DFT results

Calculations on Zr3WN6 in Cmc21 with G0W0 with spin-orbit coupling yield a calculated VBM–CBM gap of 2.52 eV.

With HSE06 hybrid DFT, we obtain for Bi14WO24 in P1, no. 1 a calculated VBM–CBM gap of 3.80 eV.

Calculations on V4AlSiC2 in P-6m2 with r2SCAN meta-GGA yield a calculated VBM–CBM gap of 0.00 eV.

Calculations on Mg2GaSbN4 in Pmn2_1, no. 31 with r2SCAN+rVV10 yield a calculated VBM–CBM gap of 1.85 eV.

Calculations on KCaAs in P4/nmm, no. 129 with HSE06 hybrid DFT yield a calculated VBM–CBM gap of 2.14 eV.

Calculations on SnBrCl in Pnma, no. 62 with an optimally tuned hybrid with spin-orbit coupling yield a calculated VBM–CBM gap of 4.03 eV.

Calculations on Zr2MoO4(PO4)2 in Pbcn with DD-r2SCANH with spin-orbit coupling yield a calculated VBM–CBM gap of 6.57 eV.

With G0W0 with spin-orbit coupling, we obtain for AgZnInTe3 in Cm, no. 8 a calculated VBM–CBM gap of 0.96 eV.

With HSE06 hybrid DFT, we obtain for In2S3 in R-3c a calculated VBM–CBM gap of 1.39 eV. Measurements on In2S3 (β, I41/amd) find a band gap of 2.1 eV (indirect).

With DD-r2SCANH with spin-orbit coupling, we obtain for CuIn5S8 in F-43m, no. 216 a calculated VBM–CBM gap of 1.22 eV. Experiment gives CuIn5S8 (alloy, Fd-3m) a band gap of 1.5 eV (optical gap).

With r2SCAN+rVV10, we obtain for Th6Mn23-type Lu6Fe23 a calculated VBM–CBM gap of 0.00 eV.

With HSE06 hybrid DFT, we obtain for Ca2ZnP2 in Cmc2_1, no. 36 a calculated VBM–CBM gap of 1.69 eV.

With HSE06+D3, we obtain for KMgP in P4/nmm, no. 129 a calculated VBM–CBM gap of 2.89 eV.

Calculations on NaAlTe2 in I4/mcm, no. 140 with HSE06 hybrid DFT yield a calculated VBM–CBM gap of 2.02 eV.

Calculations on Mg8Cd15SnS24 in P1, no. 1 with DD-r2SCANH with spin-orbit coupling yield a calculated VBM–CBM gap of 2.28 eV.

With HSE06 hybrid DFT, we obtain for AsSe2 in C2 a calculated VBM–CBM gap of 1.26 eV.